DFT results

LDA predicts that a Mo(Ta) center in B-Ta2O5 (25% Mo substitution) has a net spin magnetisation per cell of 1 μ_B and a highest spin moment of any atom of 0.656 μ_B. HSE12s gives HfGeO4 (I4_1/amd) a calculated bandgap of 6.71 eV. r2SCAN predicts that ZnCd5Te6(10-10) surface (P31m) (20.4-Å-thick slab) has an EA of 3.85 eV. BEEF-vdW gives a Pd(Co) center in a sheet of CoO2 (site fraction 1/12) (remark: doubtful: it includes the strain energy of another functional's geometry) a substitution energy of 1.50 eV. PET-OMat-S (machine-learned potential) gives NiV (P4/mmm) a stiffness matrix element C44 of 124.1 GPa, a Poisson's ratio (Hill) of 0.304, a polycrystalline longitudinal sound velocity of 6.347 km/s, a polycrystalline transverse sound velocity of 3.365 km/s and a Debye temperature ΘD from the average sound velocity of 491.0 K. MS-B86bl predicts that a neutral Sb vacancy (next to 2 Sn and 2 Zn) in ZnGaSnSb3 (Imm2) (30-atom cell, from the pure elements) (remark: doubtful: it includes the strain energy of another functional's geometry) has an E_form of 1.00 eV. HSE06 predicts that an As(Ge) center (4-fold site) in SnPd4Ca2Ge3 (P-4m2) (site fraction 1/12) has a substitution energy of -0.16 eV. vdW-DF2 predicts that Mo10Zr10BC14 (P1) has a D(E) averaged from about 0.4 eV below to about 0.4 eV above EF of 0.468 states/eV per atom. PBEsol gives a neutral v(Cu) center in TiCu2Li2S4 (I-42m) (36-atom supercell, referenced to the pure elements) an E_form of 1.40 eV. HISS+SOC predicts that InNiPtHf(110) surface (F-43m) (6.8-Å-thick slab) has a work function Φ of 4.24 eV. BEEF-vdW predicts that a Li(Pd) center in ZnPdYGe2 (I-4m2) (site fraction 1/5) (remark: doubtful: it includes the strain energy of another functional's geometry) has a substitution energy of 0.47 eV. In the lab, undoped GaAgS2 (I-42d) shows a band gap of 2.73 eV. HSE06 gives a Zr(Ga) center in chalcopyrite GaAgS2 (25% Zr substitution) a calculated largest gap near EF of 1.616 eV, a calculated gap between the highest occupied and lowest unoccupied levels of 0.101 eV, a net spin magnetisation per cell of 1 μ_B and a highest spin moment of any atom of 0.506 μ_B. r2SCAN+D3(BJ) predicts that Se substituting for S in 2H-NbS2 (P63/mmc) (1 in 16) has an a-axis lattice constant of 3.345 Å, a lattice parameter c of 11.96 Å, a mean dopant–neighbour distance over the 3 closest atoms of 2.617 Å and a change in average atomic volume of 0.856 %. GAM gives ZnCdSn2Sb4 (I-4) an incompressibility of 31 GPa. PBEsol gives a neutral Ge-on-Pd antisite (site 3 of 3) in Sr2Pd4CuGe3 (P-4m2) (30-atom cell, from the pure elements) (remark: doubtful: it relaxed to a cell whose proportions differ from the given one's by over 8%) an E_form of 0.24 eV. rMS-RPBEl predicts that Ga2Mn2Si(0001) surface (P-3m1) (10.0-Å-thick slab) (remark: doubtful: it includes the strain energy of another functional's geometry) has a γ_surf of 1.50 J m⁻². r2SCAN predicts that a neutral O(i) center in Ag7Pt5 (Pm) (36-atom supercell, Pt-rich conditions) has an E_form of 1.16 eV. HSE12s predicts that tetragonal NbYO4(101) surface (I4_1/a) (14.0-Å-thick slab) has an EA of 1.23 eV. SCAN predicts that the (100) surface of Fr2AsOF5 (I4mm) (9.5 Å film) has an EA of 2.17 eV. SCAN+rVV10 gives Sc substituting for Hf in HfZrO4 (I41md) (1 in 4) (remark: doubtful: the cells may differ in a second way, such as a distortion that only some of them made, so their differences needn't come from the stated change) a highest spin moment of any atom of 0.582 μ_B. r2SCAN predicts that BiAuCa2(110) surface (Fm-3m) (10.6-Å-thick slab) has an EA of 3.04 eV. TM gives a Ge(Al) center (12-fold site) in Al5CoY (P4/mmm) (site fraction 1/20) (remark: doubtful: the k-mesh, or the interpolation on it, may be too coarse) a D(E) averaged from about 0.4 eV below to about 0.4 eV above EF of 0.340 states/eV per atom. HSE06 gives a Nb(Zr) center (3-fold site) in MoZrCN (P3) (site fraction 1/9) a D(E) averaged from about 0.4 eV below to about 0.4 eV above EF of 0.311 states/eV per atom. r2SCAN gives a Bi(Sn) center in SnGe5SeTe5 (Pm) (site fraction 1/4) (remark: doubtful) a substitution energy of 0.78 eV.